According to LDA, lanthanum tritelluride (LaTe₃) (Cmcm) has a calculated band gap of 0.00 eV. As measured, it has a band gap of 0 eV (a metal, no gap).

According to HSEsol, TiSiC₂ (P3m1) (P3m1 ordering, 38% unlike pairs) has a calculated band gap of 1.76 eV.

At the PBE level, HfZr₂N₃ (C2/m) (C2/m ordering, 44% unlike pairs) shows a calculated band gap of 0.00 eV.

According to HSE06@PBE, W3MoSe8 (Pmm2) (+3.6% uniaxial strain along [010], other dimensions held) has a calculated band gap of 1.43 eV.

At the LDA level, a sheet of MoTe2 shows a calculated band gap of 1.06 eV.

According to PBEsol0, YScAlN₃ (I4mm) has a calculated band gap of 2.14 eV.

At the LDA+SOC level, tetragonal diplatinum silicide (+3.6% isotropic strain within the (110) plane) shows a calculated band gap of 0.00 eV.

According to HSE06@PBE, Al₂SeS (P3m1) (constrained to the Ga₂SeS lattice) has a calculated band gap of 1.81 eV.